[r2SCAN0] trigonal Sn3TiS4Se4 (P3m1, No. 156): calculated band gap = 1.87 eV
[PBE0@PBE] orthorhombic Ba2InSbSe5 (Cmc21, No. 36): calculated band gap = 2.01 eV; vs measured: band gap = 1.92 eV (powder)
[PBE] monoclinic TaNbV2O10 (Pm, No. 6), uniaxially strained by -1% along [010]: calculated band gap = 1.57 eV
[PBEsol] ZrVW (Imma), -1.5% biaxial strain in the (001) plane: calculated band gap = 0.00 eV
[GW (G0W0@PBEsol)] β-Y2Si2O7 (C2/m): calculated band gap = 6.90 eV
[r2SCAN0] ZrO2 (Pca21), -1.6% uniaxial strain along [001]: calculated band gap = 6.65 eV; vs measured: unstrained ZrO2 (phase not stated): band gap = 5.8 eV (indirect)
[HSE03] GeSi5 (P31m): calculated band gap = 0.85 eV
[PBE] orthorhombic HfZr2TiO8 (C222, No. 21): calculated band gap = 3.03 eV